Computed values

Task: estimate the HSE06+D3(BJ) result for C7H7Cl2CuN7 in P-1 (at 3 GPa).
Answer: maximum local spin moment 0.674 Bohr magnetons

Task: estimate the r²SCAN result for intermetallic ScHfCoZn in P4mm (spins alternating (110) planes) (remark: doubtful).
Answer: maximum local spin moment 1.155 Bohr magnetons

Q: What does PBE+U give for RbFeAlF6 in Imma?
A: The maximum local spin moment is 3.790 Bohr magnetons.

Task: estimate the SCAN result for CsCrTe2 (cesium chromium telluride) in R3m (at 2 GPa).
Answer: maximum local spin moment 3.015 Bohr magnetons

Task: estimate the HSE12s result for TiV3SSe7 in Pm (on the lattice of TiMo3SSe7).
Answer: maximum local spin moment 1.316 Bohr magnetons

Q: What does AM05+U+SOC give for K5CoSeO2 in P4/mmm?
A: The maximum local spin moment is 1.908 Bohr magnetons and the maximum magnitude of the site-projected orbital moment is 0.010 Bohr magnetons.

Q: What does PBEsol give for La3NdTe4Cl4 in P-1?
A: The maximum local spin moment is 3.020 Bohr magnetons and the energy relative to the ordered I4mm structure is 0.172 meV/atom.

Q: What does HSE06 give for rhombohedral holmium oxyfluoride?
A: The maximum local spin moment is 3.956 Bohr magnetons.

Task: estimate the LDA result for Mg2MnSe3 (magnesium manganese selenide) in Imm2.
Answer: maximum local spin moment 4.068 Bohr magnetons, MCA energy (positive for easy-axis anisotropy) -0.016 meV/atom, magnetocrystalline anisotropy constant K (K > 0 for an easy axis) -0.102 MJ/m³ and M_orb for the most magnetic atomic species 0.015 Bohr magnetons

Q: What does r²SCAN give for La2FeRhO6 (lanthanum iron rhodium oxide) in R-3?
A: The maximum local spin moment is 3.984 Bohr magnetons and the median optical transition energy E_med is 4.567 eV.

Q: What does r²SCAN give for intermetallic Mn3Fe7Ni2Pd2 in P4mm (remark: doubtful: the result may owe much to the strain of another method's geometry)?
A: The maximum local spin moment is 3.172 Bohr magnetons.

Q: What does HSE06 give for MnHfF6 (manganese hafnium fluoride) in Fm-3m (spins up-up-down-down)?
A: The maximum local spin moment is 4.667 Bohr magnetons and the energy relative to the ferromagnetically initialized state is -1.085 meV per Mn atom.

Task: estimate the LDA result for C12H11Cl3CoN6 in P-1.
Answer: maximum local spin moment 2.475 Bohr magnetons

In experiments on unstrained Ba2LaRuO6 (P-1), the ordered moment is 1.96 μB (powder, for Ru, neutron diffraction).
Task: estimate the TASK result for Ba2LaRuO6 in R-3 (-1.6% uniaxial strain along [1-100]).
Answer: maximum local spin moment 2.176 Bohr magnetons

Q: What does PBEsol give for Ce2LiCuO2S2 in P21/m?
A: The maximum local spin moment is 0.893 Bohr magnetons.

Task: estimate the LDA result for Rb2MnBr4 in I4/mmm (remark: not the ground state).
Answer: maximum local spin moment 4.218 Bohr magnetons, MCA energy (positive for easy-axis anisotropy) -0.016 meV/atom, magnetocrystalline anisotropy constant K (K > 0 for an easy axis) -0.081 MJ/m³ and M_orb for the most magnetic atomic species 0.016 Bohr magnetons